Relaxed structures from a DFT study of Ti on Hf's site in HfS2 (P-3m1)

They can include metastable forms and reference structures, such as a clean host or a free molecule. Learned potentials proposed many of the starting structures, and made any amorphous part.

A periodic cell (Hf17S36Ti), relaxed in r2SCAN+rVV10 with forces of up to 0.12 eV/Å left:
54
Lattice="10.8913 0 0 5.4457 9.4321 0 0 0 11.7602" pbc="T T T"
Ti 0.002 0.002 0.008
Hf 3.62 0.001 -0.001
Hf 9.086 3.133 -0.001
Hf 3.651 6.298 -0.001
Hf 10.889 6.286 0.021
S 10.895 2.025 1.399
S 3.639 2.096 1.428
S 7.265 2.099 1.43
S 5.454 5.24 1.428
S 9.073 5.233 1.441
S 12.712 5.238 1.432
S 7.204 8.418 1.397
S 10.898 8.388 1.435
S 14.583 8.418 1.399
S 1.816 1.046 4.447
S 9.077 1.047 4.446
S 5.448 1.051 4.448
S 7.26 4.193 4.449
S 10.892 4.191 4.444
S 5.447 7.338 4.442
S 9.072 7.338 4.442
S 12.712 7.339 4.442
S 3.634 4.193 4.452
Hf 3.633 -0.001 5.88
Hf 7.262 0 5.88
Hf 1.815 3.143 5.88
Hf 5.448 3.143 5.887
Hf 9.076 3.143 5.88
Hf 3.635 6.293 5.879
Hf 7.259 6.291 5.879
Hf 10.892 6.292 5.872
Hf 5.445 9.429 5.88
S 3.629 2.094 7.316
S 7.264 2.093 7.318
S 10.891 2.093 7.314
S 5.446 5.243 7.317
S 9.078 5.242 7.308
S 12.707 5.243 7.307
S 7.262 8.385 7.314
S 10.893 8.383 7.312
S 14.521 8.386 7.316
S 5.451 1.048 10.323
S 3.634 4.193 10.322
S 7.268 4.193 10.321
S 10.898 4.189 10.335
S 9.078 7.34 10.332
S 12.707 7.336 10.34
S 1.761 1.012 10.361
S 9.143 1.015 10.36
S 5.454 7.406 10.361
Hf 5.453 3.144 11.745
Hf 7.282 0.006 11.759
Hf 1.816 3.129 11.757
Hf 7.261 6.299 11.757

A periodic cell (Hf17S36Ti, charge +2), relaxed in r2SCAN+rVV10:
54
Lattice="10.8913 0 0 5.4457 9.4321 0 0 0 11.7602" pbc="T T T"
Hf 2 3.462 0.001
Ti 5.236 9.054 0.01
Hf 5.515 3.128 0.069
Hf 7.312 6.259 0.078
Hf 9.103 9.426 0.248
S 11.227 1.807 0.931
S 7.41 2.091 1.364
S 9.132 5.116 1.363
S 5.444 5.243 1.442
S 7.127 8.331 1.446
S 3.667 2.201 1.49
S 12.709 5.353 1.49
S 10.922 8.38 1.496
S 14.494 8.388 1.457
S 1.818 1.048 4.437
S 5.447 1.057 4.445
S 9.086 1.052 4.428
S 7.258 4.194 4.448
S 10.894 4.182 4.429
S 5.452 7.337 4.445
S 9.069 7.34 4.437
S 12.716 7.341 4.435
S 3.639 4.19 4.453
Hf 0.002 0.001 5.877
Hf 3.637 0.001 5.879
Hf 7.262 0.004 5.876
Hf 1.818 3.143 5.879
Hf 5.451 3.143 5.891
Hf 9.075 3.146 5.877
Hf 3.634 6.29 5.879
Hf 7.265 6.289 5.883
Hf 10.892 6.29 5.864
S 3.625 2.092 7.329
S 7.27 2.091 7.321
S 10.892 2.096 7.319
S 5.447 5.245 7.322
S 9.086 5.243 7.31
S 12.704 5.244 7.305
S 7.262 8.393 7.326
S 10.897 8.381 7.308
S 14.523 8.387 7.311
S 9.106 0.897 10.301
S 3.736 4.225 10.28
S 7.252 4.205 10.267
S 10.977 4.271 10.285
S 5.456 7.309 10.305
S 12.713 7.328 10.305
S 5.321 1.038 10.385
S 9.028 7.462 10.396
S 1.418 1.195 10.836
Hf 9.063 3.137 11.506
Hf 7.223 0.011 11.67
Hf 10.859 6.338 11.698
Hf 3.64 6.299 11.759

A periodic cell (Hf17S36Ti, charge -2), relaxed in r2SCAN+rVV10:
54
Lattice="10.8913 0 0 5.4457 9.4321 0 0 0 11.7602" pbc="T T T"
Ti 0.005 0.004 0.007
Hf 7.309 -0.001 0.004
Hf 9.101 3.117 0.002
Hf 3.66 6.32 0.003
Hf 10.906 6.291 0.024
S 10.893 2.03 1.411
S 3.633 2.094 1.427
S 7.261 2.096 1.431
S 5.445 5.242 1.431
S 9.069 5.233 1.419
S 12.718 5.231 1.426
S 7.208 8.41 1.405
S 10.892 8.392 1.424
S 14.568 8.41 1.421
S 1.819 1.052 4.446
S 5.45 1.055 4.449
S 9.08 1.051 4.446
S 7.262 4.194 4.448
S 10.893 4.193 4.442
S 5.45 7.338 4.447
S 9.079 7.34 4.443
S 12.714 7.341 4.446
S 3.638 4.196 4.45
Hf 0.001 0 5.881
Hf 7.261 0.001 5.88
Hf 5.447 3.144 5.886
Hf 9.076 3.143 5.88
Hf 12.705 3.144 5.877
Hf 3.632 6.288 5.882
Hf 7.264 6.289 5.881
Hf 10.891 6.288 5.873
Hf 9.076 9.431 5.88
S 3.623 2.091 7.314
S 7.259 2.092 7.316
S 10.889 2.094 7.313
S 5.445 5.239 7.316
S 9.077 5.238 7.313
S 12.7 5.236 7.31
S 7.259 8.381 7.315
S 10.888 8.377 7.311
S 14.518 8.381 7.314
S 1.777 1.024 10.341
S 5.455 1.042 10.337
S 3.63 4.203 10.337
S 7.278 4.199 10.338
S 10.899 4.192 10.326
S 9.083 7.338 10.331
S 12.712 7.342 10.329
S 9.138 1.02 10.354
S 5.455 7.401 10.351
Hf 5.447 3.139 11.739
Hf 3.594 0.002 11.756
Hf 1.801 3.112 11.752
Hf 7.249 6.316 11.754

A periodic cell (Hf17S36Ti, charge -1, atomic moments summing to 0.8 μB), relaxed in r2SCAN+rVV10 with forces of up to 0.12 eV/Å left:
54
Lattice="10.8913 0 0 5.4457 9.4321 0 0 0 11.7602" pbc="T T T"
Ti 0.005 0.005 0.002
Hf 7.251 6.319 0.009
Hf 10.899 6.311 0.028
Hf 14.542 6.326 0.015
S 3.631 2.105 1.423
S 7.266 2.1 1.425
S 10.9 2.054 1.405
S 5.445 5.232 1.43
S 9.076 5.229 1.421
S 12.703 5.232 1.426
S 7.223 8.392 1.426
S 10.888 8.405 1.417
S 14.553 8.39 1.425
S 1.818 1.05 4.445
S 9.078 1.049 4.444
S 5.448 1.053 4.447
S 3.634 4.194 4.448
S 7.262 4.193 4.448
S 10.893 4.191 4.442
S 5.447 7.338 4.446
S 9.077 7.337 4.447
S 12.712 7.339 4.443
Hf 0.001 0.001 5.877
Hf 3.632 0.003 5.878
Hf 7.265 0.002 5.877
Hf 1.815 3.143 5.878
Hf 5.447 3.145 5.882
Hf 9.078 3.141 5.877
Hf 3.634 6.291 5.878
Hf 7.26 6.29 5.879
Hf 10.897 6.288 5.873
S 3.631 2.097 7.312
S 7.263 2.096 7.311
S 10.893 2.095 7.308
S 5.445 5.24 7.314
S 9.079 5.239 7.306
S 12.71 5.239 7.309
S 7.263 8.384 7.309
S 10.894 8.382 7.307
S 14.523 8.385 7.31
S 1.781 1.049 10.329
S 5.447 1.038 10.337
S 9.107 1.043 10.32
S 3.634 4.209 10.326
S 7.267 4.208 10.326
S 10.892 4.215 10.32
S 9.073 7.335 10.323
S 12.706 7.334 10.323
S 5.442 7.387 10.351
Hf 5.442 3.132 11.73
Hf 9.093 3.109 11.735
Hf 12.687 3.118 11.733
Hf 7.329 0.003 11.753
Hf 9.01 9.431 11.752

A periodic cell (Hf17S36Ti, charge +1, atomic moments summing to 0.8 μB), relaxed in r2SCAN+rVV10 with forces of up to 0.19 eV/Å left:
54
Lattice="10.8913 0 0 5.4457 9.4321 0 0 0 11.7602" pbc="T T T"
Hf 5.509 3.134 0.042
Hf 7.292 6.261 0.034
Hf 3.696 6.353 0.011
Hf 9.085 9.423 0.223
S 11.206 1.837 0.976
S 7.394 2.107 1.378
S 9.114 5.126 1.365
S 5.464 5.237 1.448
S 7.144 8.312 1.436
S 3.676 2.203 1.479
S 12.692 5.342 1.489
S 10.889 8.385 1.503
S 14.434 8.384 1.466
S 1.819 1.048 4.441
S 5.452 1.055 4.446
S 9.087 1.052 4.434
S 7.263 4.196 4.447
S 10.893 4.186 4.436
S 5.451 7.338 4.443
S 9.073 7.336 4.439
S 12.717 7.341 4.44
S 3.64 4.194 4.45
Hf 7.268 0.001 5.877
Hf 1.821 3.146 5.877
Hf 5.454 3.146 5.884
Hf 9.075 3.144 5.879
Hf 3.638 6.293 5.876
Hf 7.262 6.293 5.88
Hf 10.897 6.293 5.867
Hf 5.448 9.43 5.877
Hf 9.084 9.431 5.876
S 3.63 2.092 7.321
S 7.267 2.09 7.317
S 10.897 2.094 7.315
S 5.448 5.243 7.314
S 9.085 5.246 7.306
S 12.71 5.245 7.303
S 7.265 8.393 7.321
S 10.899 8.385 7.308
S 14.525 8.386 7.311
S 9.085 0.908 10.302
S 3.749 4.228 10.278
S 7.273 4.178 10.256
S 10.968 4.277 10.283
S 5.466 7.249 10.261
S 12.703 7.332 10.318
S 5.324 1.031 10.386
S 9.043 7.455 10.383
S 1.393 1.208 10.883
Hf 9.077 3.129 11.542
Hf 7.24 0.003 11.709
Hf 2.012 3.479 11.746
Hf 10.869 6.328 11.723
Ti 5.237 9.036 11.746

A periodic cell (Hf35S72Ti), relaxed in r2SCAN+rVV10:
108
Lattice="10.8913 -6.2881 -5.8801 0 12.5762 -5.8801 10.8913 6.2881 5.8801" pbc="T T T"
S 10.895 -2.107 -7.314
S 9.082 1.042 -7.312
S 12.708 1.042 -7.312
S 7.265 4.192 -7.313
S 10.895 4.191 -7.312
S 14.525 4.192 -7.314
S 5.445 7.341 -7.312
S 9.079 7.337 -7.313
S 12.711 7.336 -7.312
S 16.345 7.341 -7.311
S 3.625 10.486 -7.314
S 7.259 10.481 -7.312
S 10.895 10.479 -7.313
S 14.532 10.481 -7.311
S 18.165 10.485 -7.313
Hf 9.094 -3.17 -5.881
Hf 7.27 -0.009 -5.88
Hf 10.895 -0.01 -5.877
Hf 5.449 3.144 -5.881
Hf 9.08 3.141 -5.88
Hf 12.71 3.141 -5.881
Hf 3.629 6.297 -5.88
Hf 7.262 6.29 -5.881
Hf 10.895 6.288 -5.879
Hf 14.528 6.29 -5.88
Hf 5.441 9.437 -5.877
Hf 9.077 9.434 -5.88
Hf 12.713 9.434 -5.88
Hf 16.349 9.437 -5.876
Hf 1.804 9.458 -5.882
Ti 0.005 12.577 -5.876
S 10.895 -4.269 -4.475
S 14.525 2.091 -4.45
S 16.345 5.243 -4.45
S 1.753 11.566 -4.474
S 20.038 11.567 -4.474
S 9.085 -1.065 -4.449
S 12.706 -1.066 -4.449
S 7.265 2.091 -4.45
S 10.895 2.092 -4.449
S 5.446 5.243 -4.45
S 9.078 5.239 -4.449
S 12.712 5.239 -4.449
S 3.622 8.397 -4.449
S 7.261 8.386 -4.449
S 10.895 8.386 -4.449
S 14.529 8.386 -4.448
S 18.169 8.397 -4.449
S 5.432 11.533 -4.449
S 9.076 11.53 -4.45
S 12.715 11.53 -4.45
S 16.358 11.533 -4.449
S 1.752 1.009 -1.406
S 5.432 1.044 -1.433
S 9.075 1.046 -1.431
S 12.715 1.046 -1.432
S 16.358 1.044 -1.432
S 20.039 1.009 -1.406
S 3.622 4.179 -1.433
S 7.261 4.19 -1.432
S 10.895 4.19 -1.432
S 14.529 4.189 -1.433
S 18.168 4.179 -1.433
S 5.446 7.333 -1.432
S 9.079 7.337 -1.432
S 12.712 7.337 -1.432
S 16.345 7.333 -1.431
S 7.265 10.485 -1.432
S 10.895 10.484 -1.433
S 14.525 10.485 -1.431
S 9.085 13.641 -1.433
S 12.706 13.641 -1.433
S 10.896 16.846 -1.406
Hf 3.604 0.001 -0.001
Hf 7.254 0 -0.001
Hf 10.895 0 -0.001
Hf 14.536 0 0
Hf 18.187 0.001 -0.001
Hf 1.805 3.117 -0.002
Hf 5.441 3.139 -0.004
Hf 9.077 3.142 -0.001
Hf 12.713 3.142 -0.001
Hf 16.349 3.139 -0.004
Hf 3.629 6.28 -0.001
Hf 7.262 6.287 -0.001
Hf 10.895 6.288 -0.002
Hf 14.528 6.286 -0.001
Hf 5.45 9.432 -0.001
Hf 9.08 9.435 -0.001
Hf 12.71 9.435 -0.001
Hf 7.27 12.585 0
Hf 10.895 12.585 -0.004
Hf 9.097 15.746 -0.001
S 3.626 2.091 1.433
S 7.259 2.095 1.43
S 10.895 2.096 1.432
S 14.532 2.095 1.431
S 18.165 2.092 1.433
S 5.446 5.235 1.43
S 9.079 5.239 1.431
S 12.711 5.239 1.431
S 16.345 5.235 1.431
S 7.265 8.384 1.432
S 10.895 8.385 1.431
S 14.525 8.384 1.432
S 9.082 11.534 1.431
S 12.708 11.534 1.431
S 10.896 14.682 1.433

A periodic cell (Hf35S72Ti, charge -1, atomic moments summing to 0.8 μB), relaxed in r2SCAN+rVV10:
108
Lattice="10.8913 -6.2881 -5.8801 0 12.5762 -5.8801 10.8913 6.2881 5.8801" pbc="T T T"
S 10.891 -2.089 -7.332
S 9.077 1.046 -7.312
S 12.705 1.047 -7.312
S 7.261 4.193 -7.313
S 10.891 4.191 -7.312
S 14.521 4.193 -7.314
S 5.441 7.345 -7.313
S 9.075 7.34 -7.315
S 12.707 7.34 -7.314
S 16.341 7.345 -7.312
S 3.617 10.481 -7.318
S 7.252 10.481 -7.315
S 10.891 10.48 -7.317
S 14.53 10.481 -7.315
S 18.164 10.481 -7.317
Hf 7.27 -0.015 -5.879
Hf 10.891 -0.018 -5.875
Hf 9.076 3.14 -5.881
Hf 12.706 3.141 -5.881
Hf 7.255 6.296 -5.884
Hf 10.891 6.292 -5.884
Hf 14.527 6.296 -5.884
Hf 9.069 9.442 -5.881
Hf 12.713 9.442 -5.881
Hf 1.795 9.479 -5.859
Hf 5.427 9.452 -5.871
Hf 16.355 9.452 -5.871
Hf 19.988 9.479 -5.859
S 10.892 -4.242 -4.482
S 9.079 -1.064 -4.455
S 12.703 -1.063 -4.455
S 7.26 2.094 -4.45
S 14.522 2.094 -4.45
S 5.442 5.244 -4.453
S 9.074 5.243 -4.452
S 12.708 5.243 -4.452
S 16.339 5.244 -4.453
S 10.891 8.387 -4.452
S 5.433 11.535 -4.45
S 9.072 11.531 -4.453
S 12.71 11.531 -4.453
S 16.349 11.535 -4.45
S 10.891 2.094 -4.448
S 3.629 8.387 -4.443
S 7.257 8.388 -4.45
S 14.524 8.388 -4.45
S 18.153 8.386 -4.444
S 1.784 11.534 -4.44
S 19.999 11.535 -4.44
S 1.783 1.043 -1.444
S 5.433 1.043 -1.434
S 9.072 1.046 -1.431
S 12.71 1.046 -1.431
S 16.349 1.043 -1.434
S 19.999 1.043 -1.444
S 3.629 4.191 -1.441
S 7.258 4.191 -1.435
S 10.891 4.191 -1.432
S 14.524 4.19 -1.435
S 18.154 4.191 -1.441
S 5.442 7.334 -1.432
S 9.074 7.335 -1.433
S 12.707 7.335 -1.433
S 16.339 7.334 -1.431
S 7.26 10.484 -1.435
S 10.891 10.484 -1.437
S 14.522 10.484 -1.434
S 9.079 13.641 -1.429
S 12.703 13.642 -1.43
S 10.891 16.82 -1.402
Ti 0.002 0.001 -0.001
Hf 3.538 0.001 -0.002
Hf 7.225 0 -0.002
Hf 10.891 0.001 -0.002
Hf 14.557 0 -0.002
Hf 18.245 0.001 -0.002
Hf 1.794 3.099 -0.026
Hf 5.428 3.126 -0.013
Hf 9.069 3.136 -0.004
Hf 12.712 3.136 -0.004
Hf 16.355 3.126 -0.013
Hf 19.988 3.098 -0.026
Hf 3.621 6.273 0.001
Hf 7.255 6.283 -0.001
Hf 10.891 6.286 0
Hf 14.527 6.282 0
Hf 5.445 9.433 -0.002
Hf 9.076 9.437 -0.004
Hf 12.706 9.437 -0.004
Hf 16.336 9.433 -0.002
Hf 7.27 12.593 -0.005
Hf 10.891 12.596 -0.01
Hf 14.512 12.593 -0.005
S 3.618 2.098 1.433
S 7.252 2.097 1.431
S 10.891 2.097 1.432
S 14.53 2.097 1.43
S 18.165 2.097 1.433
S 5.442 5.233 1.428
S 9.074 5.238 1.43
S 12.707 5.238 1.43
S 16.34 5.233 1.428
S 7.261 8.385 1.429
S 10.891 8.387 1.427
S 14.521 8.384 1.429
S 9.077 11.531 1.427
S 12.704 11.531 1.427
S 10.891 14.667 1.447

A periodic cell (Hf17S36Ti), relaxed in HSE06:
54
Lattice="10.8913 0 0 5.4457 9.4321 0 0 0 11.7602" pbc="T T T"
Ti 0.003 0.002 0.006
Hf 3.617 0 0
Hf 3.643 6.307 -0.001
Hf 10.896 6.287 0.02
S 10.897 2.01 1.399
S 3.635 2.097 1.429
S 7.267 2.093 1.426
S 5.448 5.244 1.427
S 9.074 5.236 1.435
S 12.716 5.236 1.437
S 7.192 8.428 1.397
S 10.896 8.389 1.438
S 14.597 8.425 1.399
S 1.816 1.05 4.443
S 9.078 1.049 4.443
S 5.447 1.052 4.447
S 3.633 4.191 4.446
S 7.26 4.19 4.448
S 10.894 4.189 4.438
S 5.446 7.337 4.445
S 9.076 7.339 4.441
S 12.71 7.338 4.44
Hf 0.002 0.002 5.88
Hf 3.63 0.002 5.88
Hf 7.263 0 5.879
Hf 1.816 3.145 5.88
Hf 5.445 3.145 5.888
Hf 9.08 3.144 5.88
Hf 3.631 6.288 5.88
Hf 7.263 6.289 5.88
Hf 10.894 6.287 5.872
S 3.627 2.095 7.32
S 7.265 2.095 7.318
S 10.893 2.096 7.318
S 5.447 5.244 7.319
S 9.08 5.242 7.313
S 12.705 5.241 7.314
S 7.262 8.384 7.316
S 10.892 8.38 7.312
S 14.524 8.384 7.315
S 5.453 1.042 10.324
S 3.629 4.197 10.324
S 7.272 4.195 10.325
S 10.898 4.192 10.33
S 9.082 7.338 10.332
S 12.707 7.334 10.328
S 1.748 1.006 10.365
S 9.153 1.004 10.364
S 5.449 7.422 10.364
Hf 5.45 3.145 11.743
Hf 1.81 3.128 11.759
Hf 9.094 3.127 11.758
Hf 7.256 6.307 11.759
Hf 12.73 9.428 11.759

A periodic cell (Hf17S36Ti, charge -1, net moment 1 μB), relaxed in HSE06:
54
Lattice="10.8913 0 0 5.4457 9.4321 0 0 0 11.7602" pbc="T T T"
Ti 0.002 0.003 -0.001
Hf 7.252 6.323 0.016
Hf 10.9 6.31 0.035
Hf 14.54 6.327 0.02
S 3.631 2.106 1.417
S 7.263 2.104 1.421
S 10.895 2.059 1.396
S 5.447 5.231 1.429
S 9.078 5.229 1.424
S 12.705 5.227 1.427
S 7.243 8.396 1.427
S 10.89 8.405 1.422
S 14.539 8.392 1.422
S 1.815 1.05 4.446
S 9.078 1.047 4.442
S 5.45 1.052 4.447
S 3.633 4.193 4.449
S 7.264 4.192 4.447
S 10.892 4.191 4.443
S 5.445 7.34 4.445
S 12.713 7.339 4.444
S 9.077 7.336 4.45
Hf 3.632 0.005 5.877
Hf 7.266 0.002 5.876
Hf 10.891 0.001 5.877
Hf 5.448 3.146 5.881
Hf 9.079 3.14 5.876
Hf 12.706 3.145 5.877
Hf 3.634 6.291 5.878
Hf 7.256 6.289 5.877
Hf 10.899 6.287 5.873
S 3.631 2.1 7.309
S 7.264 2.096 7.31
S 10.894 2.095 7.308
S 5.444 5.24 7.312
S 9.078 5.24 7.302
S 12.712 5.24 7.308
S 7.262 8.386 7.306
S 10.894 8.384 7.305
S 14.523 8.385 7.309
S 1.798 1.044 10.332
S 5.449 1.037 10.334
S 9.093 1.041 10.325
S 3.631 4.211 10.328
S 7.266 4.211 10.326
S 10.889 4.216 10.322
S 9.077 7.33 10.328
S 12.707 7.333 10.328
S 5.442 7.378 10.358
Hf 5.442 3.135 11.72
Hf 9.089 3.112 11.733
Hf 12.685 3.114 11.73
Hf 7.323 0.003 11.757
Hf 9.016 9.429 11.753

A periodic cell (Hf17S36Ti, charge -2), relaxed in HSE06:
54
Lattice="10.8913 0 0 5.4457 9.4321 0 0 0 11.7602" pbc="T T T"
Ti 0.014 0.004 0.017
Hf 7.317 0.002 0.001
Hf 9.106 3.114 0.002
Hf 3.661 6.331 0.006
Hf 10.906 6.295 0.029
S 10.888 2.033 1.413
S 3.628 2.094 1.436
S 7.259 2.099 1.43
S 5.447 5.237 1.432
S 9.079 5.235 1.422
S 12.721 5.229 1.433
S 7.214 8.396 1.412
S 10.893 8.395 1.43
S 14.558 8.406 1.418
S 9.087 1.05 4.445
S 1.81 1.052 4.438
S 7.265 4.192 4.444
S 10.884 4.193 4.434
S 5.456 7.334 4.447
S 9.07 7.337 4.434
S 12.713 7.343 4.448
S 5.451 1.06 4.452
S 3.639 4.198 4.452
Hf 3.63 0 5.875
Hf 7.261 0.002 5.874
Hf 5.445 3.145 5.886
Hf 9.079 3.142 5.885
Hf 12.703 3.145 5.873
Hf 3.63 6.288 5.879
Hf 7.269 6.286 5.886
Hf 10.89 6.288 5.871
Hf 5.451 9.429 5.888
S 3.626 2.093 7.321
S 7.254 2.092 7.314
S 10.896 2.094 7.314
S 5.44 5.241 7.316
S 9.084 5.238 7.314
S 12.704 5.24 7.319
S 7.27 8.376 7.315
S 10.893 8.38 7.319
S 14.511 8.379 7.31
S 1.758 1.024 10.326
S 5.455 1.047 10.341
S 3.633 4.203 10.341
S 7.275 4.193 10.332
S 10.891 4.202 10.318
S 9.083 7.332 10.318
S 12.716 7.339 10.331
S 9.151 1.023 10.354
S 5.459 7.403 10.354
Hf 3.578 0.002 11.748
Hf 1.792 3.102 11.746
Hf 5.44 3.139 11.737
Hf 7.251 6.32 11.759

A periodic cell (Hf17S36Ti, charge -2, net moment 2 μB), relaxed in HSE06:
54
Lattice="10.8913 0 0 5.4457 9.4321 0 0 0 11.7602" pbc="T T T"
Ti 0.003 0.003 0.003
Hf 3.655 6.324 0.02
Hf 7.249 6.319 0.011
Hf 10.904 6.297 0.041
Hf 12.77 9.43 0.006
S 3.639 2.109 1.423
S 7.268 2.104 1.423
S 10.9 2.062 1.408
S 5.451 5.226 1.431
S 9.076 5.231 1.431
S 12.715 5.223 1.43
S 7.248 8.393 1.423
S 10.888 8.399 1.422
S 14.542 8.385 1.424
S 1.817 1.061 4.445
S 5.447 1.063 4.439
S 9.076 1.062 4.441
S 3.636 4.202 4.437
S 7.26 4.202 4.435
S 10.888 4.201 4.438
S 5.448 7.341 4.442
S 9.075 7.342 4.44
S 12.708 7.347 4.441
Hf 7.262 0.003 5.88
Hf 5.45 3.148 5.882
Hf 9.071 3.147 5.879
Hf 1.818 3.151 5.878
Hf 3.634 6.285 5.88
Hf 7.262 6.282 5.88
Hf 10.893 6.286 5.878
Hf 5.444 9.428 5.88
Hf 9.081 9.429 5.88
S 3.635 2.087 7.317
S 7.262 2.087 7.324
S 10.891 2.088 7.312
S 5.448 5.231 7.325
S 9.079 5.23 7.322
S 12.708 5.235 7.322
S 7.263 8.369 7.316
S 10.897 8.37 7.319
S 14.519 8.37 7.32
S 1.8 1.045 10.339
S 5.458 1.034 10.336
S 9.095 1.041 10.338
S 3.63 4.207 10.331
S 7.271 4.201 10.33
S 10.895 4.208 10.328
S 9.081 7.33 10.338
S 12.709 7.328 10.336
S 5.444 7.369 10.355
Hf 1.798 3.109 11.74
Hf 5.446 3.136 11.72
Hf 9.098 3.115 11.747
Hf 3.576 0.004 11.753

A periodic cell (Hf17S36Ti, charge +2), relaxed in HSE06 with forces of up to 0.12 eV/Å left:
54
Lattice="10.8913 0 0 5.4457 9.4321 0 0 0 11.7602" pbc="T T T"
Ti 5.232 9.043 0.01
Hf 5.516 3.126 0.071
Hf 7.314 6.259 0.08
Hf 9.098 9.425 0.26
S 11.233 1.786 0.921
S 7.416 2.09 1.36
S 9.135 5.106 1.355
S 5.444 5.245 1.439
S 7.108 8.338 1.438
S 14.507 8.396 1.449
S 3.655 2.207 1.487
S 12.709 5.359 1.488
S 10.928 8.376 1.497
S 1.819 1.046 4.44
S 5.446 1.057 4.442
S 9.084 1.053 4.43
S 7.258 4.194 4.449
S 10.892 4.183 4.435
S 5.455 7.337 4.446
S 9.068 7.342 4.438
S 12.715 7.344 4.439
S 3.643 4.189 4.457
Hf 0.001 0.002 5.877
Hf 3.64 0.001 5.879
Hf 7.261 0.01 5.875
Hf 1.818 3.142 5.88
Hf 5.457 3.139 5.892
Hf 9.071 3.144 5.878
Hf 3.637 6.293 5.879
Hf 7.268 6.288 5.884
Hf 10.889 6.293 5.864
S 3.629 2.093 7.326
S 7.272 2.091 7.326
S 10.891 2.097 7.317
S 5.449 5.242 7.321
S 9.087 5.24 7.311
S 12.703 5.246 7.302
S 7.264 8.393 7.322
S 10.9 8.383 7.307
S 14.519 8.391 7.309
S 9.123 0.881 10.31
S 3.742 4.23 10.279
S 7.244 4.21 10.269
S 10.982 4.265 10.285
S 5.457 7.323 10.313
S 12.716 7.325 10.305
S 5.311 1.037 10.392
S 9.023 7.47 10.401
S 1.398 1.189 10.844
Hf 9.064 3.132 11.495
Hf 7.22 0.011 11.668
Hf 10.854 6.338 11.695
Hf 2.003 3.47 11.758
Hf 3.641 6.301 11.758

A periodic cell (Hf17S36Ti, charge +1, net moment 1 μB), relaxed in HSE06:
54
Lattice="10.8913 0 0 5.4457 9.4321 0 0 0 11.7602" pbc="T T T"
Hf 5.506 3.133 0.044
Hf 7.286 6.262 0.032
Hf 3.704 6.379 0.012
Ti 5.23 9.051 0
Hf 9.081 9.422 0.245
S 11.25 1.812 0.912
S 7.401 2.109 1.376
S 9.112 5.112 1.36
S 7.133 8.315 1.437
S 3.664 2.208 1.482
S 5.465 5.238 1.454
S 12.691 5.345 1.495
S 10.892 8.378 1.515
S 14.415 8.36 1.479
S 1.82 1.053 4.434
S 5.451 1.055 4.441
S 9.087 1.055 4.435
S 3.637 4.192 4.448
S 7.265 4.192 4.449
S 10.897 4.186 4.432
S 5.453 7.338 4.448
S 9.076 7.337 4.441
S 12.714 7.338 4.441
Hf 0.007 0.004 5.878
Hf 3.637 0.003 5.875
Hf 7.266 0.001 5.874
Hf 1.82 3.146 5.879
Hf 5.451 3.145 5.885
Hf 9.082 3.148 5.882
Hf 3.636 6.289 5.879
Hf 7.267 6.29 5.883
Hf 10.897 6.289 5.87
S 3.63 2.094 7.324
S 7.269 2.092 7.316
S 10.899 2.097 7.323
S 5.451 5.242 7.315
S 9.087 5.245 7.316
S 12.709 5.242 7.309
S 7.268 8.393 7.321
S 10.896 8.384 7.308
S 14.527 8.387 7.309
S 7.263 4.181 10.248
S 9.081 0.901 10.306
S 3.756 4.224 10.267
S 10.971 4.273 10.283
S 5.467 7.231 10.265
S 12.701 7.333 10.318
S 5.314 1.028 10.394
S 9.042 7.463 10.39
S 1.402 1.213 10.858
Hf 9.068 3.127 11.522
Hf 2.026 3.507 11.744
Hf 10.859 6.328 11.726
Hf 12.679 9.431 11.715

A periodic cell (Hf17S36Ti), relaxed in DD-RSH-CAM with forces of up to 0.11 eV/Å left:
54
Lattice="10.8913 0 0 5.4457 9.4321 0 0 0 11.7602" pbc="T T T"
Ti 0.005 0.002 0.003
Hf 3.616 0 -0.001
Hf 7.284 0.008 -0.001
Hf 9.089 3.124 0
Hf 3.653 6.301 -0.001
Hf 10.89 6.287 0.02
S 10.897 1.998 1.39
S 3.638 2.096 1.428
S 7.265 2.099 1.432
S 5.454 5.239 1.43
S 9.068 5.232 1.434
S 12.716 5.237 1.431
S 7.182 8.434 1.391
S 10.897 8.391 1.434
S 14.608 8.432 1.387
S 1.816 1.045 4.447
S 9.077 1.047 4.445
S 5.447 1.051 4.447
S 7.26 4.193 4.448
S 10.891 4.191 4.444
S 5.448 7.338 4.441
S 9.072 7.338 4.441
S 12.711 7.339 4.441
S 3.635 4.193 4.451
Hf 7.262 0 5.88
Hf 1.816 3.142 5.88
Hf 5.449 3.143 5.888
Hf 9.075 3.142 5.88
Hf 3.635 6.293 5.879
Hf 7.259 6.291 5.879
Hf 10.892 6.293 5.872
Hf 5.445 9.429 5.88
Hf 9.079 9.431 5.88
S 3.631 2.094 7.317
S 7.264 2.093 7.32
S 10.891 2.093 7.314
S 5.447 5.243 7.318
S 9.078 5.242 7.309
S 12.707 5.244 7.308
S 7.263 8.385 7.315
S 10.894 8.383 7.314
S 14.521 8.386 7.317
S 5.448 1.044 10.324
S 3.632 4.193 10.325
S 7.272 4.197 10.326
S 10.895 4.189 10.335
S 9.077 7.339 10.332
S 12.71 7.337 10.34
S 1.739 1 10.369
S 9.166 0.999 10.368
S 5.451 7.435 10.368
Hf 5.453 3.144 11.745
Hf 1.813 3.126 11.758
Hf 7.254 6.307 11.759
